crystal  space group  system  theory  remark  result  expt.
ordered Mg0.25Zn0.75O  Pmm2  -3% biaxial strain in (001), no Poisson relaxation  HSE06@PBE  -  calculated smallest direct gap 3.172 eV  Mg0.25Zn0.75O (alloy, P63mc): band gap 3.83 eV (film, optical absorption)
Fe3Mn2O18V4  P-1  -  PBE+U  -  V/N 11.7 Å3/atom  -
Ag3CoCu2Sn6  P-3m1  -  DFT (r2SCAN)  -  density of states within about 0.4 eV of the Fermi energy 0.421 states/eV per atom  -
stannite CdCu2SiTe4  -  -  DFT (r2SCAN)  -  calculated density 5.765 g cm⁻³; mean distance to the closest neighbouring atom 2.596 Å; unit-cell parameter a 6.148 Å; cell length c 11.86 Å; ⟨dNN⟩ (Cd site, 4-fold coordination) 2.843 Å  density 5.86 g/cm³ (stannite, 300 K, X-ray), a = 6.11, c = 11.811 Å (stannite, 300 K)
Al2CTe  R3m  -  DFT (PBE)  doubtful: the gap is so narrow that the bands may be inverted  average electron effective mass 0.29 m0  -
CoNi6Pd  P4/mmm  -  SevenNet-l3i5 (machine-learned potential)  -  C44 99.21 GPa; ν_VRH 0.349; aggregate compressional wave velocity VP 5.833 km/s; polycrystalline transverse sound velocity 2.812 km/s; Debye temperature from elastic constants 417.8 K  -
BaMnO3  P63mc  +1.5% biaxial strain in (0001), no Poisson relaxation  DFT (PBEsol)  -  total magnetic moment per atom 0.60 μB per atom  -
AlO6Sc3  R3  -  DFT (PBEsol)  -  average electron effective mass 2.41 m0  -
1T-HfS2  P-3m1  -  PET-OMat-S+D3(BJ) (machine-learned potential)  -  C44 14.24 GPa; ν_VRH 0.219  -
AlGaInSb3  Imm2  -  B3LYP  -  calculated E_gap 1.18 eV  -
rocksalt SeSn  Fm-3m  -1.5% [001] uniaxial strain  DFT (PBE)  -  strain energy Es 2.510 meV per atom; uniaxial tensile stress (negative in compression) -1.988 GPa  -
CaLaO6Ti2  Fm-3m  at 1.5 GPa  DFT (PBE)  -  V/N 12.0 Å3/atom  -